Computed values

With PBEsol, we obtain for CoAg6 (No. 166) a volume of 15.8 Å³/atom.
Calculations on thortveitite-type In2Si2O7 (-0.8% uniaxial strain along [001]) with PBEsol yield an energy relative to the unstrained cell of 0.448 meV/atom and a uniaxial stress, positive in tension of -1.143 GPa.
Calculations on Mg2SnO4 (No. 12) with PBEsol yield a volume of 11.4 Å³/atom.
Calculations on NbMoSe5 (P21/m) (on the lattice of NbCrSe5) with rMGGAC yield a density of states within about 0.4 eV of the Fermi level of 0.228 states/eV per atom.
With PBEsol, we obtain for Co5In2Ni (No. 160) (-1% biaxial strain in the (10-10) plane) a density of states within about 0.2 eV of the Fermi level of 1.074 states/eV per atom, a spin polarisation near the Fermi level of -64.22 %, a largest spin moment on one atom of 1.864 μB, an energy relative to the unstrained cell of 1.761 meV/atom and a mean in-plane stress, positive in tension of -2.122 GPa.
Calculations on Mg3Zr4Al (No. 123) with PBEsol yield a volume of 20.6 Å³/atom.
In the lab, unstrained WP2 (Cmc21) shows a band gap of 0 eV (a metal, no gap). With rSCAN, we obtain for WP2 (No. 36) (+6.75% shear strain between [001] and [100]) a calculated band gap of 0.00 eV.
With LDA, we obtain for GeSc2S4 (No. 67) (remark: doubtful: it includes the strain energy of another functional's geometry) a formation energy of -1.50 eV/atom.
With r2SCAN, we obtain for Pb5S2SeTe2 (I4mm) (+2% biaxial strain in the (110) plane) a volume of 32.4 Å³/atom.
Calculations on Mo2GaC (P-6m2) with PBEsol yield a volume of 12.8 Å³/atom.
With HSE06, we obtain for Rb3NbO4 (No. 121) a volume of 24.6 Å³/atom.
Calculations on In4CuO7 (No. 12) with HSE06 yield a formation energy of -1.24 eV/atom.